Simulation summary

| Compound | Symmetry | System | Theory | Mean atomic volume [A^3/atom] | expt. |
|---|---|---|---|---|---|
| Rh1 Ru2 | C2/c, monoclinic | - | revPBE | 14.0 | - |
| ordered Zr0.5Hf0.5Si | Pm, monoclinic | - | DFT-PBEsol | 17.0 | - |
| GaBNP | P-6m2 | +0.5% biaxial strain in the (0001) plane | DFT (LDA) | 15.2 | - |
| Al3 As1 P2 | C222_1, orthorhombic | - | GFN1-xTB (tight binding) | 21.4 | - |
| Na4Br3Cl | Pm-3m | - | PBEsol+D3 | 24.3 | - |
| O3 Sn1 Zn1 | R32, rhombohedral | -1.2% (0001) biaxial strain | DFT-PBE | 11.7 | - |
| Se4 Sn1 Zr1 | Cmmm, orthorhombic | under an applied pressure of 3 GPa | rev-vdW-DF2 | 26.6 | - |
| Co2 Ga5 Ru3 | R-3m, rhombohedral | - | DFT-PBE | 13.2 | - |
| W2Ti2SeSTe6 | Pm | - | rev-vdW-DF2 | 24.8 | - |
| Al1 Co1 Nb1 Ru1 | P4mm, tetragonal | +2% strain applied along the [001] axis | DFT-PBE | 14.1 | - |
| As1 In1 | - | -2% strain applied along the [001] axis | GFN1-xTB (tight binding) | 28.1 | unstrained As1 In1 (F-43m): volume = 27.79 Å³/atom (diffraction) |
| ordered Zr0.5Ti0.5GeSi | F222, orthorhombic | +1.5% (001) biaxial strain | DFT-PBEsol | 16.4 | - |
| PbFCl-type BaFBr | - | - | PW91 | 26.1 | volume = 25.20 Å³/atom (diffraction) |
| GeF2 | P212121 | - | rev-vdW-DF2 | 15.7 | volume = 16.73 Å³/atom (diffraction) |
| Cd | Fm-3m, cubic | - | PET-OMat-S (machine-learned potential) | 22.7 | Cd (P63/mmc): volume = 21.59 Å³/atom (diffraction) |
| Al2 Gd1 O6 Yb1 | P-3m1, trigonal | - | MACE-MPA-0 (machine-learned potential) | 12.2 | - |